Calculated properties

Crystal & Symmetry & Case & experiment & Theory & Volume [Å³/atom] \\
\hline
SnPb3STe3 & Pmm2 & - & - & r²SCAN & 32.9 \\
Se2 Sn1 Te2 Zr1 & C2/m & - & - & PET-MAD-S 1.6 (machine-learned potential) & 30.4 \\
C2 Sc3 & P$\bar{3}$m1 & - & - & TM & 16.3 \\
As1 B4 P2 Sb1 & Pmm2 & under 20 GPa pressure & - & GFN1-xTB (tight binding) & 12.0 \\
Cu2 Ga2 Sc1 Y1 & P$\bar{3}$m1 & under 3 GPa pressure & - & HSE & 17.5 \\
Cd4 Hg1 Te5 & R3m & - & - & GGA-PBEsol & 34.2 \\
Hg1 Te4 Zn3 & R3m & - & - & LDA & 28.9 \\
Ir1 Ta1 & Cmmm & - & Ir1 Ta1 (Pmma): volume 15.47 Å³/atom (diffraction) & r²SCAN & 16.0 \\
Cu1 Pd2 Sn1 & I4/mmm & (010) biaxial strain, ε = -3% & - & GGA-PBEsol & 14.9 \\
In1 Ti3 Zn2 & Cmmm & - & - & HSE & 16.9 \\
Hg2Ag3 & C2/m & - & - & LDA & 16.9 \\
In1 Sb1 Sn2 & R3m & - & - & r²SCAN & 29.0 \\